Computed values

| Crystal | Space group | Case | Functional | Remark | Result | measured |
|---|---|---|---|---|---|---|
| orthorhombic Zn2Cd3Mg3O8 | Amm2, #38 | neutral missing O atom (VO) (next to 2 Mg and 4 Zn), 32-site supercell | HSE06 | - | calculated widest gap near the Fermi level 0.574 eV; calculated gap between filled and empty levels 0.574 eV | - |
| AgTl2I3 | R-3 | Cl substituting for I (1-fold site), 1 in 18 | HSE06 | - | calculated widest gap near the Fermi level 3.224 eV; calculated gap between filled and empty levels 3.224 eV | - |
| palmierite-type V2Sr3O8 | - | - | N12-SX | - | calculated widest gap near the Fermi level 5.438 eV; calculated gap between filled and empty levels 5.438 eV | band gap 3.45 eV (powder, 295 K, UV-visible diffuse reflectance) |
| Ga3AlP2As2 | Cmm2 | neutral Al-on-As antisite, 32-atom cell | mBEEF | doubtful: the moment doesn't fit the electron count, so bands are partly filled on this k-mesh | calculated widest gap near the Fermi level 0.557 eV; calculated gap between filled and empty levels 0.000 eV | - |
| Zr2TiGeO8 | Cmm2 | P substituting for O (site 1 of 4), 1 in 16 | WC | doubtful | calculated widest gap near the Fermi level 0.639 eV | - |
| trigonal Cd3SSe2 | P3m1, #156 | - | DD-RSH-CAM | - | calculated widest gap near the Fermi level 1.653 eV; calculated gap between filled and empty levels 1.653 eV | - |
| rhombohedral Al5GaPAs5 | R3, #146 | neutral Al-on-As antisite (AlAs) (site 2 of 3), 24-site supercell | r2SCAN | - | calculated widest gap near the Fermi level 0.764 eV; calculated gap between filled and empty levels 0.000 eV | - |
| Bi2MoO6 | P42/mnm | P substituting for Bi, 1 in 8 | HSE06 | - | calculated widest gap near the Fermi level 1.841 eV; calculated gap between filled and empty levels 1.841 eV | undoped Bi2MoO6 (orthorhombic Aurivillius, Pca21): band gap 2.54 eV (powder, UV-vis diffuse reflectance) |
| rhombohedral Ag3TeSe3Br | R3m, #160 | S-for-Se substitution (SSe), substituted fraction x = 1/12 | HSEsol | - | calculated widest gap near the Fermi level 1.742 eV; calculated gap between filled and empty levels 1.742 eV | - |
| orthorhombic SiO2 | Pmma, #51 | neutral missing O atom (VO) (site 4 of 4), 36-site supercell | rSCAN | - | calculated widest gap near the Fermi level 5.959 eV; calculated gap between filled and empty levels 5.959 eV | undoped SiO2 (amorphous, fused silica): band gap 8.9 eV |
| SiAs2 | - | neutral missing As atom (VAs) (site 3 of 4) in a sheet, 48-site supercell | PBEsol+D3 | - | calculated widest gap near the Fermi level 0.848 eV; calculated gap between filled and empty levels 0.000 eV | - |
| rhombohedral In2Cd3O6 | R3m, #160 | Mg-for-In substitution (MgIn) (5-fold site), substituted fraction x = 1/6 | HSE06 | - | calculated widest gap near the Fermi level 1.160 eV; calculated gap between filled and empty levels 0.000 eV; net spin moment of the cell 1 μB; largest spin moment on one atom 0.182 μB | - |
| trigonal PtSn4Se10 | P-3m1, #164 | neutral Pt-on-Sn antisite (PtSn) (site 1 of 2), 45-site supercell | N12-SX | - | calculated widest gap near the Fermi level 0.607 eV; calculated gap between filled and empty levels 0.607 eV | - |
| trigonal TlHgRbCl6 | P312, #149 | neutral O interstitial defect (O(i)), 27-site supercell | HSE06 | - | calculated widest gap near the Fermi level 2.911 eV; calculated gap between filled and empty levels 2.911 eV | - |
| monoclinic Zn4MgS3Te2 | Cm, #8 | neutral missing Te atom (VTe) (next to 1 Mg and 3 Zn), 30-site supercell | PBEsol | - | calculated widest gap near the Fermi level 0.469 eV; calculated gap between filled and empty levels 0.469 eV | - |
| zircon VGdO4 | - | Ag-for-vanadium substitution (Ag(V)), substituted fraction x = 1/6 | HSE06 | doubtful | calculated widest gap near the Fermi level 1.485 eV | - |